Simulation summary

In experiments on unstrained BaCu2Se2 (Pnma), the band gap is 1.63 eV (diffuse reflectance). evGW@r2SCAN gives BaCu2Se2 (Pnma) (under biaxial strain of +3% in the (001) plane) a computed band gap of 1.30 eV.
PBEsol gives CoGa2SSe3 (P1) (remark: not the ground state) a computed band gap of 0.17 eV.
WC gives LiB (P6_3/mmc) a computed band gap of 0.00 eV.
r2SCAN gives Ba3Mn2FeO9 (P3m1) (under biaxial strain of -1.5% in the (0001) plane) a computed band gap of 0.00 eV.
HSE06 gives Cd5Ir6Al (Immm) a computed band gap of 0.00 eV.
HSE06 predicts that Lu3ScGe4 (Cm) (under biaxial strain of +1% in the (010) plane) has a computed band gap of 0.00 eV.
r2SCANh predicts that LuBiC3N6 (R3) has a computed band gap of 3.85 eV.
r2SCAN predicts that Sb3Cl14Br (I4/m) (at the lattice parameters of P3Cl14Br) has a computed band gap of 1.12 eV.
PBE0 gives BaAgBi (P6_3/mmc) (remark: doubtful: the k-points may have missed a band edge, or a crossing of bands) a computed band gap of 0.49 eV.
HSE06 gives ScPb2TaO6 (P4/mmm) (external pressure of 8 GPa) a computed band gap of 3.06 eV.
r2SCAN+D3(BJ) predicts that C7H10O5 (P1) (external pressure of 1 GPa) has a computed band gap of 5.24 eV.
SOGGA11 predicts that Co2IrNi (P4/mmm) has a computed band gap of 0.00 eV.
HSE12 predicts that CuCo2Ni (I-4m2) has a computed band gap of 0.00 eV.
HSE06 predicts that Y4AsSb2Se (Imma) (62% unlike-species pairs, Imma ordering) has a computed band gap of 0.00 eV.
HSE06 predicts that K4CuP2 (R-3m) has a computed band gap of 0.00 eV.
DSH+SOC predicts that MgHg2Zn3Te6 (Pmm2) has a computed band gap of 1.39 eV.
LDA predicts that Zn4S2SeTe (Pm) has a computed band gap of 0.46 eV.
r2SCAN gives Mo3S4Te2 (P3m1) (-3% biaxial strain in the (0001) plane) a computed band gap of 0.00 eV.
rVV10 gives C6H18N8O6S2 (P-1) a computed band gap of 2.81 eV.
revM06 gives MgCd3Zn2S6 (P3m1) ((11-20) biaxial strain, ε∥ = -3%, ε⊥ = 0) a computed band gap of 4.08 eV.
DD-r2SCANH predicts that C2H9N11O8 (C2/c) has a computed band gap of 6.41 eV.
LDA gives ZnInSbSe (R3m) a computed band gap of 0.00 eV.
LAK predicts that K2SnBr6 (I4/m) has a computed band gap of 2.21 eV.
B1WC predicts that Ge2SeTe (Pmn2_1) (under biaxial strain of -1.2% in the (010) plane) has a computed band gap of 0.76 eV.